IrNb [P4/mmm] by r²SCAN → mean atomic volume 15.8 A^3/atom [measured: volume 15.66 Å³/atom (diffraction)]
wurtzite ZnO [P63mc] by LDA → mean atomic volume 11.4 A^3/atom [measured: volume 11.90 Å³/atom (293 K, diffraction)]
α-Zr [P63/mmc] by MEAM (force field) → mean atomic volume 23.2 A^3/atom [measured: volume 23.28 Å³/atom (diffraction)]
Al (aluminium) [Fm3̄m], -0.5% biaxial strain parallel to (110) by PET-OMAD-S (machine-learned potential) → mean atomic volume 16.1 A^3/atom [measured: unstrained Al (Fm-3m): volume 16.41 Å³/atom (diffraction)]
AlBN2 [Cm], +1% biaxial strain in the (001) plane by rev-vdW-DF2 → mean atomic volume 9.3 A^3/atom
BN (boron nitride) [Fmm2], under 4 GPa by GFN1-xTB (tight binding) → mean atomic volume 8.0 A^3/atom [measured: BN (F-43m) at ambient pressure: volume 5.91 Å³/atom (diffraction)]
Ta2CSi [Pmm2] by GGA-PBEsol → mean atomic volume 14.2 A^3/atom
Ga₂AgTi [P4/mmm] by GGA-PBE → mean atomic volume 16.4 A^3/atom
B2 AgSc by r²SCAN → mean atomic volume 20.0 A^3/atom [measured: volume 19.86 Å³/atom (diffraction)]
ScAg2 [I4/mmm] by GGA-PBEsol → mean atomic volume 18.0 A^3/atom
PtAl₂ [I4/mmm] by LDA → mean atomic volume 14.7 A^3/atom [measured: PtAl2 (Fm-3m): volume 17.20 Å³/atom (diffraction)]
cubic boron monoarsenide, +0.8% axial strain in the [001] direction by LDA → mean atomic volume 13.4 A^3/atom [measured: unstrained BAs (F-43m): volume 13.63 Å³/atom (diffraction)]
GaInN₂ [P3m1] by GGA-PBEsol → mean atomic volume 13.4 A^3/atom
2H-gallium monophosphide by GFN1-xTB (tight binding) → mean atomic volume 22.5 A^3/atom [measured: GaP (F-43m): volume 20.24 Å³/atom (diffraction)]
Hg₄SeTe₃ [P4̄m2] by Stillinger-Weber (force field) → mean atomic volume 32.3 A^3/atom
LiPbF3 [Pm-3m] by GGA-PBEsol → mean atomic volume 11.4 A^3/atom
InBN₂ [P4̄m2], -1% biaxial strain parallel to (001) by PET-OMat-S (machine-learned potential) → mean atomic volume 10.1 A^3/atom
zinc aluminate spinel [Fd3̄m] by PBEsol+D3 → mean atomic volume 9.4 A^3/atom [measured: volume 9.44 Å³/atom (diffraction)]
CsCl-type AuMg, -2.4% axial strain in the [001] direction by EAM (force field) → mean atomic volume 19.1 A^3/atom [measured: unstrained AuMg (Pm-3m): volume 17.31 Å³/atom (diffraction)]
fluorite-type SiO2 [Fm-3m] by LDA → mean atomic volume 7.7 A^3/atom [measured: SiO2 (P3221): volume 12.56 Å³/atom (298 K, diffraction)]
zinc-blende CdSe [F-43m] by LDA → mean atomic volume 27.5 A^3/atom [measured: CdSe (P63mc): volume 28.05 Å³/atom (diffraction)]
VInNAs [R3m] by PET-OMat-S (machine-learned potential) → mean atomic volume 18.1 A^3/atom
KRb₃I₄ [Pm3̄m] by PET-OMAD-S (machine-learned potential) → mean atomic volume 47.3 A^3/atom
NbTiN [P3m1] by RPBE → mean atomic volume 13.3 A^3/atom
ZrSiC₂ [P3m1], -4.5% biaxial strain parallel to (0001) by GGA-PBE → mean atomic volume 12.8 A^3/atom
Ti₃ZrN₂ [Amm2] by GGA-PBEsol → mean atomic volume 13.0 A^3/atom
NbZr₂HfN₄ [I4̄m2] by GGA-PBEsol → mean atomic volume 11.4 A^3/atom
B1 potassium bromide by PET-OMAD-S (machine-learned potential) → mean atomic volume 35.1 A^3/atom [measured: volume 35.94 Å³/atom (diffraction)]
otavite (cadmium(II) carbonate) [R3̄c] by GGA-PBE → mean atomic volume 12.1 A^3/atom [measured: volume 11.39 Å³/atom (diffraction)]
Zn₃V [Pm3̄m], under 4 GPa by LDA → mean atomic volume 12.4 A^3/atom [measured: Zn3V (Pm-3m) at ambient pressure: volume 14.24 Å³/atom (diffraction)]
AuAgCd2 [Fm-3m] by LDA → mean atomic volume 17.5 A^3/atom [measured: volume 18.35 Å³/atom (diffraction)]
half-Heusler FeTaSb by GGA-PBEsol → mean atomic volume 17.0 A^3/atom